Computed values

* Ta$_{4}$TiHf$_{3}$Si$_{4}$ (Amm2, No. 38), -3% uniaxial strain along [010]: PBEsol average volume per atom 16.8 Å3/atom
* Sn$_{2}$MgO$_{3}$ (P4mm, No. 99): MACE-MPA-0 (machine-learned potential) (remark: doubtful: it includes the strain energy of another functional's geometry) ΔE$_{f}$ -1.74 eV/atom
* CaCsP (P4/nmm, No. 129): r2SCAN m$_{e}$* 0.55 mₑ
* Co$_{7}$Rh (Fm-3m, No. 225), +3% biaxial strain in the (001) plane: PBEsol mean density of states in a window of roughly ±0.2 eV centred on E$_{F}$ 1.257 states/eV per atom, spin polarization near E$_{F}$ -62.96 %, maximum local spin moment 1.794 μB, magnetocrystalline anisotropy per atom (positive favours an easy axis over an easy plane) -0.102 meV/atom, magnetocrystalline anisotropy energy density (positive for an easy axis) -1.462 MJ/m³, atomic orbital magnetic moment (most magnetic element) 0.072 μB
* Au$_{3}$NiMn$_{2}$ (Cmmm, No. 65): PBEsol mass density 14.22 g/cm³, average distance from each atom to its closest neighbor 2.727 Å, lattice parameter along the a axis 3.929 Å, b 11.92 Å, c-axis length 3.788 Å, mean distance between the nickel site and the 12 closest atoms 2.744 Å
* BeTl2SiTe4 (Fmm2): r2SCAN calculated band gap 0.40 eV
* Co$_{2}$Ta (Fd-3m, No. 227), +1.5% biaxial strain in the (001) plane: WC mean density of states in a window of roughly ±0.2 eV centred on E$_{F}$ 1.420 states/eV per atom, spin polarization near E$_{F}$ -17.92 %, maximum local spin moment 0.318 μB
* rock salt KCl (Fm-3m, No. 225): SevenNet-0 (machine-learned potential) v$_{L}$ (polycrystal) 3.398 km s⁻¹, shear sound speed (polycrystalline) 1.863 km s⁻¹, Θ$_{D}$ (elastic) 194.2 K [experimental value: longitudinal speed of sound 3.928 km/s (rock salt, single crystal, 297 K, Hill average of single-crystal elastic constants, resonance), transverse speed of sound 2.17 km/s (from the shear modulus and density), Debye temperature 230 K (low-temperature value)]
* GaV$_{2}$C (P6$_{3}$/mmc, No. 194), -1% biaxial strain in the (0001) plane: r2SCAN mean density of states in a window of roughly ±0.2 eV centred on E$_{F}$ 0.562 states/eV per atom, energy relative to the unstrained structure 2.454 meV/atom, average in-plane stress (σ$_{xx}$ + σ$_{yy}$)/2 (tensile > 0) -3.417 GPa
* Ni$_{2}$Fe$_{7}$ (P-3m1, No. 164), +2.4% biaxial strain in the (0001) plane: r2SCAN calculated band gap 0.00 eV
* VTa$_{2}$Hf$_{3}$N$_{6}$ (P3m1, No. 156): SevenNet-l3i5 (machine-learned potential) frequency of the lowest Γ-point optical mode (negative values denote imaginary frequencies) 53.99 1/cm
* Co$_{5}$USi$_{3}$ (P4/mmm, No. 123), +0.75% biaxial strain in the (001) plane: HISS mean density of states in a window of roughly ±0.2 eV centred on E$_{F}$ 0.357 states/eV per atom, spin polarization near E$_{F}$ -30.05 %, maximum local spin moment 1.943 μB